Computed values

r2SCAN predicts that Ni2AgAl4 (R3m, rhombohedral) has a volume of 14.1 Å3/atom.
EAM (force field) gives Co2CuAl3 (P3m1) a Voigt–Reuss–Hill shear modulus of 34.47 GPa, a Hill-averaged Young's modulus of 90.50 GPa, a C11 of 138.5 GPa, a C12 of 62.45 GPa, a C13 of 51.34 GPa and a C33 of 121.4 GPa.
PBEsol predicts that ditantalum pentoxide (Cmmm, orthorhombic) (relaxed from Cmmm) has a volume of 13.8 Å3/atom. In the lab, Ta2O5 (Pmmm) shows a volume of 12.73 Å³/atom (diffraction).
BEEF-vdW predicts that Fe5Sn2Si (Cmmm, orthorhombic) (remark: not the ground state) has a total magnetic moment per atom of 0.22 μB per atom.
HSE06 predicts that La4ScGa3O12 (P-1, triclinic) (at the lattice parameters of La4AlGa3O12) has a mean nearest-neighbour (NN) spacing of 2.030 Å and an average nearest-neighbor distance at the 6-coordinate Sc site of 2.027 Å.
r2SCAN+D3(BJ) gives Ta2WS4Se2 (P3m1, trigonal) a lattice parameter a of 3.312 Å, a c-axis lattice parameter of 19.27 Å, a ρ of 7.544 g/cm^3 and a mean nearest-neighbour (NN) spacing of 2.486 Å.
revTPSS predicts that Ge3Si6C5 (R3m, rhombohedral) (under 3 GPa pressure) has a theoretical band gap Eg of 0.00 eV.
GLLB-SC gives C10H6Tl2F4N4 (C2/m, monoclinic) (under 4 GPa pressure) an effective mass of electrons of 1.47 m_e.
HSE06 predicts that Fe7Pd9 (I4/mmm, tetragonal) (under biaxial strain of -0.5% in the (110) plane) (remark: not the ground state) has a mean density of states in a window of roughly ±0.4 eV centred on EF of 0.196 states/eV per atom, a degree of spin polarisation around EF of 9.43 % and a max. atomic spin moment ms of 3.543 Bohr magnetons.
r2SCAN predicts that Rh4Ni5 (I4/mmm, tetragonal) has a volume of 12.2 Å3/atom.
PBEsol predicts that FeCoNi6B4 (Amm2) (at 8 GPa) has a volume of 8.3 Å3/atom.
PBEsol predicts that Ag2ClI (P3m1) (+1.5% uniaxial strain along [11-20]) has an E_strain of 0.293 meV per atom and a uniaxial stress (+ tensile, − compressive) of 0.235 GPa.
r2SCAN gives Sr4Zr3O10 (I4/mmm, tetragonal) (under uniaxial strain of +3% in the [100] direction) an effective mass of electrons of 0.55 m_e.
HSE06 gives manganese(III) iodide (P63/mcm, hexagonal) a max. atomic spin moment ms of 4.266 Bohr magnetons.
PET-MAD-S 1.6 (machine-learned potential) predicts that ZrTe (P-6m2) (-1.5% uniaxial strain along [1-100]) has an E_strain of 1.566 meV per atom and a uniaxial stress (+ tensile, − compressive) of -1.446 GPa.
r2SCAN predicts that Ca2Ta3O8 (C2/m, monoclinic) has a volume of 13.3 Å3/atom.